{"formula": "SnV2O6", "sg": "C2/c, monoclinic", "xc": "hybrid DFT (HSE06)", "V/N [Å³/atom]": 11.4}
{"formula": "Cd6S2SeTe3", "sg": "P3m1, trigonal", "xc": "DFT-PBEsol", "V/N [Å³/atom]": 29.8}
{"formula": "CaRh3SiGe", "sg": "P-6m2", "xc": "hybrid DFT (HSE06)", "V/N [Å³/atom]": 16.5}
{"formula": "LaPtSi", "sg": "I4_1md, tetragonal", "case": "-1% equibiaxial strain in (001)", "xc": "DFT-PBEsol", "V/N [Å³/atom]": 21.4}
{"formula": "TaRh2Zn", "sg": "P4/mmm, tetragonal", "xc": "r²SCAN+SOC", "V/N [Å³/atom]": 14.6}
{"formula": "TiIrGe", "sg": "P-6m2, hexagonal", "xc": "DFT-PBEsol", "V/N [Å³/atom]": 14.7}
{"formula": "B19 WIr", "sg": "Pmma, orthorhombic", "case": "-1.5% equibiaxial strain in (100)", "xc": "MS1", "V/N [Å³/atom]": 14.3, "observed": "unstrained WIr (Pmma): volume = 14.78 Å³/atom (diffraction)"}
{"formula": "Ge2S3Te", "sg": "Pm", "xc": "optB88-vdW", "V/N [Å³/atom]": 23.2}
{"formula": "Rb2NaAuO", "sg": "P4/mmm, tetragonal", "xc": "SOGGA11", "V/N [Å³/atom]": 39.7}
{"formula": "Sc3CoIn2", "sg": "P4/mmm, tetragonal", "xc": "DFT (r2SCAN)", "V/N [Å³/atom]": 20.1}
{"formula": "Ta2Nb2Fe", "sg": "I4/mmm, tetragonal", "xc": "DFT (r2SCAN)", "V/N [Å³/atom]": 16.5}
{"formula": "TaTiMoRh", "sg": "P4mm, tetragonal", "xc": "optB88-vdW", "V/N [Å³/atom]": 15.9}
{"formula": "BeZnGe2As4", "sg": "I-4", "case": "+1% uniaxial strain along [110]", "xc": "DFT (r2SCAN)", "V/N [Å³/atom]": 21.2}
{"formula": "Al8PAs6Sb", "sg": "R3m, rhombohedral", "xc": "DFT (r2SCAN)", "V/N [Å³/atom]": 23.3}
{"formula": "wurtzite Si0.5Ge0.5", "xc": "MS1", "V/N [Å³/atom]": 21.2}
{"formula": "CaZrSb2", "sg": "R3m, rhombohedral", "xc": "MACE-MPA-0 (machine-learned potential)", "V/N [Å³/atom]": 28.8}
{"formula": "V2Ni2PtPd", "sg": "Pmm2, orthorhombic", "case": "-1% equibiaxial strain in (100)", "xc": "WC", "V/N [Å³/atom]": 12.5}
{"formula": "Sn3Pb", "sg": "Pm-3m", "xc": "PET-OMAD-S (machine-learned potential)", "V/N [Å³/atom]": 27.3}
{"formula": "Ta4Al2CN", "sg": "P-3m1, trigonal", "xc": "TPSS", "V/N [Å³/atom]": 14.1}
{"formula": "KAgCdS2", "sg": "P2/c, monoclinic", "xc": "r²SCAN+D4+SOC", "V/N [Å³/atom]": 25.8}
{"formula": "NiSi2", "sg": "Fm-3m, cubic", "xc": "PET-OMAD-S (machine-learned potential)", "V/N [Å³/atom]": 13.1, "observed": "volume = 13.17 Å³/atom (diffraction)"}
{"formula": "CaTi2Pt2", "sg": "I4/mmm", "xc": "HSEsol", "V/N [Å³/atom]": 19.5}
{"formula": "Sc2PdPtZn", "sg": "Cm, monoclinic", "xc": "DFT (r2SCAN)", "V/N [Å³/atom]": 18.0}
{"formula": "VSiGe", "sg": "P3_212, trigonal", "xc": "DFT (LDA)", "V/N [Å³/atom]": 13.1}
{"formula": "BiGa2Al3As6", "sg": "P3m1, trigonal", "xc": "GFN1-xTB (tight binding)", "V/N [Å³/atom]": 24.1}
{"formula": "Al3BN4", "sg": "P-43m", "case": "at 3 GPa", "xc": "DFT-PBEsol", "V/N [Å³/atom]": 9.1}
{"formula": "TaMo2S5Se", "sg": "P3m1, trigonal", "xc": "DFT (LDA)", "V/N [Å³/atom]": 17.6}
{"formula": "Na3LiH4Te4", "sg": "P1, triclinic", "xc": "DFT (r2SCAN)", "remark": "doubtful", "V/N [Å³/atom]": 28.9}
{"formula": "CaAg3Ga", "sg": "I4mm", "xc": "hybrid DFT (HSE06)", "V/N [Å³/atom]": 21.6}
{"formula": "Au3In", "sg": "I4/mmm, tetragonal", "xc": "DFT (r2SCAN)", "V/N [Å³/atom]": 18.4, "observed": "Au3In (Pmmn): volume = 17.98 Å³/atom (diffraction)"}
{"formula": "AlPt", "sg": "Pmma, orthorhombic", "xc": "DFT (r2SCAN)", "V/N [Å³/atom]": 14.4}
{"formula": "Mg2HgZn2Se5", "sg": "R3m", "xc": "PET-OMat-S+D3(BJ) (machine-learned potential)", "V/N [Å³/atom]": 25.2}